Simulation summary

crystal & symmetry & case & functional & remark & volume [Å^3/atom] & measured \\
\hline
ordered Ga0.25Al0.75N & P-4m2 & - & CHGNet 0.3.0 (machine-learned potential) & - & 10.9 & - \\
RhPt & P4/mmm & - & optB88-vdW & - & 15.0 & - \\
Sr3Si2P4 & C2/c & - & r²SCAN & - & 25.1 & - \\
ZrTiSi2 & Pmmm & at 12 GPa & MACE-MPA-0 (machine-learned potential) & doubtful: it relaxed to a cell whose proportions differ from the given one's by over 8% & 14.7 & - \\
ε-TiH2 & I4/mmm & - & GGA-PBE & - & 7.2 & volume = 7.25 Å³/atom (diffraction) \\
BaInSb & I41md & - & GGA-PBEsol & - & 34.9 & - \\
MgHg3SeTe3 & P4/mmm & - & GGA-PBEsol & - & 25.9 & - \\
ordered W0.5Mo0.5Te2 & P2_1/m & uniaxial strain ε = -2.4% along [010] & PBE+D3(BJ) & - & 24.4 & - \\
Cr3FeO6 & Cmc21 & - & PBE+U & - & 10.3 & - \\
Ga2B2N3P & Pmm2 & - & rev-vdW-DF2 & - & 12.1 & - \\
Zr3Ti3In2C2 & P4mm & - & LDA & - & 16.4 & - \\
TaAlAs & C2 & - & GGA-PBEsol & - & 16.0 & - \\